Computed values

[DFT (PBEsol)] V4P2O (P-6m2): length of lattice vector a = 3.513 Å, unit-cell edge length c = 8.392 Å, calculated density = 5.215 g/cm^3, ⟨dNN⟩ = 2.092 Å
[DFT (PBEsol)] Ba2ZrTiO6 (P4/mmm), +1.5% biaxial strain in the (001) plane: length of lattice vector a = 4.167 Å, unit-cell edge length c = 8.073 Å, calculated density = 6.038 g/cm^3, ⟨dNN⟩ = 2.187 Å, shortest Ti–X distance (X in the first shell) = 1.924 Å, maximum first-shell Ti–neighbour separation r_max = 2.084 Å
[DFT (PBEsol)] In5GaP6 (indium gallium phosphide) (P3m1, #156), +1.5% uniaxial strain along [0001]: length of lattice vector a = 4.093 Å, unit-cell edge length c = 20.44 Å, calculated density = 4.647 g/cm^3, ⟨dNN⟩ = 2.500 Å, shortest Ga–X distance (X in the first shell) = 2.370 Å, maximum first-shell Ga–neighbour separation r_max = 2.469 Å
[DFT (PBE)] TaNbS5 (tantalum niobium sulfide) (Pm, #6): length of lattice vector a = 4.913 Å, lattice parameter b = 4.764 Å, unit-cell edge length c = 7.792 Å, calculated density = 4.164 g/cm^3, ⟨dNN⟩ = 2.392 Å, β (conventional cell) = 108.3 deg
[DFT (PBEsol)] Cu3TaAs2I2 (Cmm2, #35): length of lattice vector a = 8.070 Å, lattice parameter b = 8.157 Å, unit-cell edge length c = 5.800 Å, calculated density = 6.744 g/cm^3, ⟨dNN⟩ = 2.449 Å, shortest Cu–X distance (X in the first shell) = 2.376 Å
[DFT (PBE)] elemental phosphorus, 2D sheet: length of lattice vector a = 3.306 Å, lattice parameter b = 4.629 Å, ⟨dNN⟩ = 2.228 Å, vertical height h between the lowest and highest atoms = 2.111 Å
[DFT (PBEsol)] SiGe (Pmma, #51), +2.4% biaxial strain in the (100) plane: length of lattice vector a = 3.886 Å, lattice parameter b = 4.030 Å, unit-cell edge length c = 5.685 Å, calculated density = 3.758 g/cm^3, ⟨dNN⟩ = 2.417 Å, shortest Ge–X distance (X in the first shell) = 2.452 Å
[DFT (PBE)] NiCuB (Fdd2): length of lattice vector a = 8.297 Å, lattice parameter b = 9.271 Å, unit-cell edge length c = 6.264 Å
[r²SCAN+D3(BJ)] alpha-beryllium dichloride (Ibam, #72), +1.5% uniaxial strain along [001]: length of lattice vector a = 5.151 Å, lattice parameter b = 9.622 Å, unit-cell edge length c = 5.279 Å, calculated density = 2.029 g/cm^3, ⟨dNN⟩ = 2.031 Å, shortest Be–X distance (X in the first shell) = 2.031 Å [lab value: BeCl2 (Ibam): a = 5.285, b = 9.807, c = 5.227 Å (diffraction, on the paper's own axes); unstrained BeCl2 (orthorhombic, Ibam): density = 1.9 g/cm³]
[r2SCAN meta-GGA] Sr2HfSnO6 (strontium hafnium tin oxide) (P4/mmm, #123), at 5 GPa: length of lattice vector a = 4.057 Å, unit-cell edge length c = 8.068 Å, calculated density = 7.106 g/cm^3, ⟨dNN⟩ = 2.185 Å, Sr-site bond length averaged over the 12 nearest neighbours = 2.864 Å
[DFT (PBE)] Ti2CN (Pmm2, #25), -1.2% biaxial strain in the (100) plane: length of lattice vector a = 2.700 Å, lattice parameter b = 2.942 Å, unit-cell edge length c = 5.091 Å, calculated density = 5.000 g/cm^3, ⟨dNN⟩ = 2.165 Å, shortest N–X distance (X in the first shell) = 2.163 Å
[DFT (PBE)] Cu2AlGaO4 (P-3m1): length of lattice vector a = 2.951 Å, unit-cell edge length c = 11.50 Å, calculated density = 5.510 g/cm^3, ⟨dNN⟩ = 1.902 Å, shortest Ga–X distance (X in the first shell) = 1.998 Å, maximum first-shell Ga–neighbour separation r_max = 1.998 Å
[DFT (PBEsol)] InAlPAs (Pmm2, #25): length of lattice vector a = 4.065 Å, lattice parameter b = 4.091 Å, unit-cell edge length c = 5.771 Å, calculated density = 4.287 g/cm^3, ⟨dNN⟩ = 2.450 Å
[DFT (PBE)] zinc metasilicate (C2/m, #12), +1% uniaxial strain along [010]: length of lattice vector a = 12.23 Å, lattice parameter b = 2.880 Å, unit-cell edge length c = 5.822 Å, calculated density = 4.763 g/cm^3, ⟨dNN⟩ = 1.774 Å, shortest Si–X distance (X in the first shell) = 1.664 Å [lab value: unstrained ZnSiO3 (ilmenite, R-3): density = 5.253 g/cm³ (X-ray density, powder X-ray diffraction)]
[PBE+D3(BJ)] NiSbTe4 (P2/m, #10), -0.8% biaxial strain in the (010) plane: length of lattice vector a = 5.216 Å, lattice parameter b = 4.019 Å, unit-cell edge length c = 7.347 Å, calculated density = 7.455 g/cm^3, ⟨dNN⟩ = 2.692 Å, shortest Sb–X distance (X in the first shell) = 2.991 Å
[PBE+D3(BJ)] NiPS3 (C2/m), +0.5% biaxial strain in the (001) plane: length of lattice vector a = 5.777 Å, lattice parameter b = 10.01 Å, unit-cell edge length c = 6.436 Å, calculated density = 3.471 g/cm^3, ⟨dNN⟩ = 2.116 Å, shortest Ni–X distance (X in the first shell) = 2.411 Å [lab value: NiPS3 (monoclinic layered, C2/m): a = 5.815, b = 10.087, c = 6.627 Å (powder XRD, on the paper's own axes)]
[DFT (PBE)] TiSnSSe3, 2D sheet, -2% uniaxial strain along a shortest lattice vector: length of lattice vector a = 3.568 Å, lattice parameter b = 6.651 Å, ⟨dNN⟩ = 2.549 Å, vertical height h between the lowest and highest atoms = 3.155 Å, shortest Sn–X distance (X in the first shell) = 2.675 Å, maximum first-shell Sn–neighbour separation r_max = 2.830 Å
[DFT (PBEsol)] TiGeSi (Fdd2, #43), -1.6% biaxial strain in the (001) plane: length of lattice vector a = 4.805 Å, lattice parameter b = 8.492 Å, unit-cell edge length c = 8.385 Å, calculated density = 5.769 g/cm^3, ⟨dNN⟩ = 2.534 Å, shortest Ge–X distance (X in the first shell) = 2.537 Å
[r2SCAN meta-GGA] InH2F (P4/mmm), -0.75% uniaxial strain along [001]: length of lattice vector a = 3.755 Å, unit-cell edge length c = 4.258 Å, calculated density = 3.757 g/cm^3, ⟨dNN⟩ = 1.940 Å, shortest H–X distance (X in the first shell) = 1.878 Å, maximum first-shell H–neighbour separation r_max = 1.878 Å
[DFT-LDA] MnP-type PtGe (Pnma), +0.75% biaxial strain in the (001) plane: length of lattice vector a = 5.743 Å, lattice parameter b = 3.697 Å, unit-cell edge length c = 6.000 Å, calculated density = 13.96 g/cm^3, ⟨dNN⟩ = 2.471 Å, shortest Pt–X distance (X in the first shell) = 2.471 Å [lab value: PtGe (Pnma): a = 5.719, b = 3.697, c = 6.084 Å (diffraction, on the paper's own axes)]
[DFT (PBEsol)] MgZn4O5 (magnesium zinc oxide) (I-4, #82), -1% biaxial strain in the (001) plane: length of lattice vector a = 7.136 Å, unit-cell edge length c = 4.628 Å, calculated density = 5.156 g/cm^3, ⟨dNN⟩ = 1.967 Å, shortest Zn–X distance (X in the first shell) = 1.970 Å, maximum first-shell Zn–neighbour separation r_max = 1.975 Å
[DFT (PBEsol)] rock-salt yttrium monoselenide (Fm-3m, #225), at 4 GPa: length of lattice vector a = 5.613 Å, calculated density = 6.307 g/cm^3, ⟨dNN⟩ = 2.806 Å, shortest Se–X distance (X in the first shell) = 2.806 Å, maximum first-shell Se–neighbour separation r_max = 2.806 Å, volumetric change = -4.113 % [lab value: YSe (Fm-3m) at ambient pressure: a = 5.75 Å (diffraction)]
[DFT (PBE)] Zn2SnGeO6 (R3, #146), -4.5% biaxial strain in the (0001) plane: length of lattice vector a = 4.987 Å, unit-cell edge length c = 14.33 Å, calculated density = 6.747 g/cm^3, ⟨dNN⟩ = 1.931 Å, shortest Zn–X distance (X in the first shell) = 1.959 Å, maximum first-shell Zn–neighbour separation r_max = 1.976 Å
[DFT (PBE)] GeSiO4 (P63, #173): length of lattice vector a = 5.131 Å, unit-cell edge length c = 8.950 Å, calculated density = 2.681 g/cm^3, ⟨dNN⟩ = 1.646 Å, shortest O–X distance (X in the first shell) = 1.615 Å, maximum first-shell O–neighbour separation r_max = 1.752 Å
[DFT (PBEsol)] lanthanum manganese oxide (R-3c, #167), no spin: length of lattice vector a = 5.395 Å, unit-cell edge length c = 12.95 Å, calculated density = 7.384 g/cm^3, ⟨dNN⟩ = 2.015 Å [lab value: LaMnO3 (rhombohedral perovskite, R-3c): a = 5.531, c = 13.488 Å; LaMnO3 (trigonal R-3c): density = 6.785 g/cm³ (polycrystal, XRD Rietveld)]
[DFT (PBE)] Pb2BiTaO6 (Amm2): length of lattice vector a = 8.110 Å, lattice parameter b = 6.394 Å, unit-cell edge length c = 6.906 Å, calculated density = 8.350 g/cm^3, ⟨dNN⟩ = 2.079 Å, shortest Ta–X distance (X in the first shell) = 1.846 Å
[PBE+U] Gd3InP3 (Pnma): length of lattice vector a = 11.61 Å, lattice parameter b = 3.926 Å, unit-cell edge length c = 14.75 Å
[DFT (PBEsol)] AuCu3O2 (gold copper oxide) (R-3m, #166) (remark: doubtful): length of lattice vector a = 5.959 Å, unit-cell edge length c = 8.036 Å, Au-site bond length averaged over the 2 nearest neighbours = 2.041 Å
[r2SCAN meta-GGA] Ba2FeTaO6 (P4/mmm), -1.5% uniaxial strain along [110] (remark: not the ground state): length of lattice vector a = 4.003 Å, unit-cell edge length c = 8.366 Å, calculated density = 7.527 g/cm^3, ⟨dNN⟩ = 2.143 Å, shortest Ta–X distance (X in the first shell) = 1.969 Å, maximum first-shell Ta–neighbour separation r_max = 2.001 Å
[DFT (PBEsol)] Li2BiNbS6 (R-3): length of lattice vector a = 6.297 Å, unit-cell edge length c = 17.92 Å, calculated density = 4.114 g/cm^3, ⟨dNN⟩ = 2.449 Å
[DFT (PBE)] K2MgZrO4 (F-43m): length of lattice vector a = 8.937 Å, calculated density = 2.398 g/cm^3, ⟨dNN⟩ = 2.372 Å
[DFT (PBE)] Pb3Zr2TiO9 (Amm2): length of lattice vector a = 4.093 Å, lattice parameter b = 5.819 Å, unit-cell edge length c = 17.93 Å, calculated density = 7.747 g/cm^3, ⟨dNN⟩ = 2.064 Å, shortest Zr–X distance (X in the first shell) = 1.995 Å